Calculated properties

With DFT-PBEsol, we obtain for ScInAlN3 (P3m1) a volume of 10.7 Å³/atom.
With optB88-vdW, we obtain for VTiSi4 (F222) a volume of 13.6 Å³/atom.
With DFT-PBEsol, we obtain for α-Ti (at 6 GPa) a volume of 16.0 Å³/atom. As measured, Ti (P63/mmc) at ambient pressure has a volume of 17.66 Å³/atom (diffraction).
With DFT-PBEsol, we obtain for rhombohedral GeTe a volume of 26.2 Å³/atom. Experimentally, GeTe (Fm-3m) has a volume of 27.16 Å³/atom (diffraction).
Calculations on B1 BaTe (+0.75% uniaxial strain along [001]) with PBE+D3(BJ) yield a volume of 42.7 Å³/atom. In the lab, unstrained BaTe (Fm-3m) shows a volume of 42.62 Å³/atom (diffraction).
Calculations on CuAu-ordered Ga2PAs (+0.75% biaxial strain in the (001) plane) with GFN1-xTB (tight binding) yield a volume of 23.3 Å³/atom.
Calculations on rock-salt CaS (Fm-3m) with DFT-PBE yield a volume of 23.3 Å³/atom. Experiment gives it a volume of 23.03 Å³/atom (diffraction).
Calculations on AlSb (F-43m) (+1.5% uniaxial strain along [110]) with rSCAN yield a volume of 29.8 Å³/atom. Measurements on unstrained AlSb (F-43m) find a volume of 28.86 Å³/atom (diffraction).